Within GGA-PBEsol, epsilon-Au$_{3}$In is found to have a volume of 17.9 Å³/atom. In the lab, it shows a volume of 17.98 Å³/atom (diffraction).
Within GGA-PBEsol, the neutral N vacancy (site 3 of 4) in ordered Ta$_{0.5}$Nb$_{2.5}$CN$_{2}$ in #1 (24-atom cell) is found to have a density of states within about 0.4 eV of the Fermi level of 0.356 states/eV per atom.
Within GFN1-xTB (tight binding), TaSi$_{3}$C$_{4}$ in #156 is found to have a density of states within about 0.4 eV of the Fermi level of 0.345 states/eV per atom.
the MnCo$_{2}$ (0001) surface in #164 (5.9 Å film) was studied in r2SCAN meta-GGA (remark: doubtful: it includes the strain energy of another functional's geometry), where its surface energy equals 2.35 J/m2.
A two-dimensional (2D) nanosheet of PdTa$_{2}$N$_{3}$Br$_{3}$ in #8 (1 layer) was studied in PBE0@PBE, where its computed band gap equals 2.50 eV.
The (001) surface of scheelite-type BaWO4 in I41/a (12.9 Å film) was studied in optB88-vdW, where its computed band gap equals 4.40 eV.
Within GGA-PBE, the PbSi$_{2}$Ge$_{3}$ (11$\bar{2}$0) surface in #156 (8.3 Å film) (remark: doubtful: the gap is so narrow that the bands may be crossed or inverted) is found to have a computed band gap of 0.07 eV.
Within r²SCANh+D4, the (10-10) surface of wurtzite ZnO in P63mc (11.4 Å film) is found to have a computed smallest direct gap of 2.123 eV. Measurements on bulk ZnO (wurtzite, P63mc) find a band gap of 3.37 eV.
antifluorite Mg2Sn in Fm-3m was studied in GGA-PBE, where its lattice constant a equals 6.802 Å. Experiment gives Mg2Sn (Fm-3m) a = 6.77 Å (fluorite type).
Within PET-OMat-S (machine-learned potential), Au$_{2}$As$_{2}$P in #12 is found to have a transverse speed of sound in a polycrystal of 1.579 km/s and an elastic Debye temperature of 188.3 K.
Within vdW-DF-cx, Si$_{2}$GeO$_{6}$ in #21 is found to have a volume of 14.7 Å³/atom.
A two-dimensional (2D) nanosheet of 3R-niobium disulfide (1 layer) was studied in optB88-vdW, where its work function equals 6.32 eV.